DFT results

compound  symmetry  functional  remark  result  observed
Ba₂MnFeO₆  C2  r2SCAN+U  -  mean atomic volume 13.0 Å^3/atom  -
KHoS2  R-3m  r2SCAN+rVV10  -  heat of formation -2.21 eV atom⁻¹  -
Sr2CrTaO6  I4/m  PBE  -  density ρ 6.71 g/cm³; cohesive energy 6.23 eV atom⁻¹  -
Li₂Fe₄O₇  C2  r2SCAN+U  -  mean atomic volume 12.3 Å^3/atom  -
Ba(OH)₂  P6₃mc  r2SCAN+rVV10  -  mean atomic volume 12.8 Å^3/atom  Ba(OH)2 (P21/c): volume 12.54 Å³/atom (300 K, diffraction)
ordered BSe₀.₅S₀.₅  R-3m  r2SCAN+rVV10  -  net magnetization 0.00 μB/atom  -
Mn₃SeS₂  P-62m  a study of an altermagnet's splitting in HSE06 (with r2SCAN's k-mesh correction)  from a coarse k-mesh  average altermagnetic spin splitting (HSE06) 0.256 eV  -
alpha-UO3  P-3m1  r2SCAN+rVV10  -  G-modulus 55.5 GPa  -